| Crystal | Symmetry | lab value | Theory | Remark | Mean atomic volume [A^3/atom] |
|---|---|---|---|---|---|
| Sc4CBi2 | I4/mmm | - | HSE06 | - | 21.7 |
| intermetallic Ta5Ru | P4/mmm | - | PBEsol | - | 16.8 |
| intermetallic Ba4IrCuZn2 | P-6m2 | - | r2SCAN | - | 37.4 |
| Mg4Ga2BiSbN8 | Pm | - | optPBE-vdW | - | 13.7 |
| Mg6CuZn | I4/mmm | - | r2SCAN | - | 19.4 |
| platinum palladium telluride (Pt2PdTe6) | P-31m | - | r2SCAN | - | 25.6 |
| palladium bismuth selenide (Pd5BiSe2) | I4/mmm | - | r²SCAN+D3(BJ) | - | 18.7 |
| Mg2MnCdS2Te2 | Cm | - | PBEsol | - | 27.2 |
| intermetallic Fe4NiAl5 | P4/mmm | - | PBEsol | - | 11.5 |
| yttrium indium iridium oxide (YInIr2O7) | Imma | - | r²SCAN-L | - | 11.8 |
| Ni3CN | Cmcm | - | PBEsol | - | 8.5 |
| cesium chloride (CsCl2) | I4/mmm | - | r²SCAN+SOC | - | 39.4 |
| intermetallic TaWCo3 | Cc | - | EAM (force field) | doubtful: it relaxed to a cell whose proportions differ from the given one's by over 8% | 13.2 |
| TeO2 | Ima2 | TeO2 (P41212): volume = 14.70 Å³/atom (diffraction) | HSE06 | - | 17.4 |
| intermetallic PtNiZn3 | C2/c | - | r2SCAN | - | 13.1 |
| magnesium molybdenum fluoride (MgMoF6) | C2/m | - | r²SCAN+D3(BJ) | - | 12.6 |